body-centered cubic K by DFT (PBE) -> mean atomic volume 73.1 Å³ per atom [observed: volume = 71.77 Å³/atom (66 K, diffraction)]
RhAl3 [Pm-3m] by DFT (PBEsol) -> mean atomic volume 14.3 Å³ per atom
Ta2Nb2AsP3 [C2] by DFT (PBE) -> mean atomic volume 16.4 Å³ per atom
beta-Si3N4, (0001) biaxial strain, ε = -2.4% by non-SCC DFTB (tight binding) -> mean atomic volume 10.1 Å³ per atom [observed: unstrained Si3N4 (P63/m): volume = 10.39 Å³/atom (200 K, diffraction)]
Ga4P2AsSb [Pmm2], (100) biaxial strain, ε = -1% by GFN1-xTB (tight binding) -> mean atomic volume 24.0 Å³ per atom
ZrSiO4 [Cmmm] by SevenNet-0 (machine-learned potential) -> mean atomic volume 10.5 Å³ per atom [observed: ZrSiO4 (I41/amd): volume = 10.97 Å³/atom (diffraction)]
SnMgGe2N4 [Cm], -1.2% biaxial strain in the (001) plane by DFT (PBEsol) -> mean atomic volume 13.1 Å³ per atom
Ga2AsBr [R3m], (0001) biaxial strain, ε = +1% by DFT-LDA -> mean atomic volume 26.4 Å³ per atom